{"compound": "rubidium auride", "space_group": "Fm-3m", "method": "HSE06", "volume [Å³ per atom]": 45.5, "measured": "RbAu (Pm-3m): volume = 34.64 Å³/atom (diffraction)"}
{"compound": "beryllium telluride", "space_group": "P4_2/mnm", "system": "+2% uniaxial strain along [110], other dimensions held", "method": "MVS", "computed smallest direct gap [eV]": 3.085, "measured": "unstrained BeTe (zinc blende, F-43m): smallest direct gap = 4.1 eV (300 K, optical reflection)"}
{"compound": "GeSiZr4", "space_group": "Imma", "method": "GAM", "volume [Å³ per atom]": 19.4}
{"compound": "CoGa2Ni", "space_group": "P4/mmm", "method": "LDA", "net magnetic moment [μB per atom]": 0.13}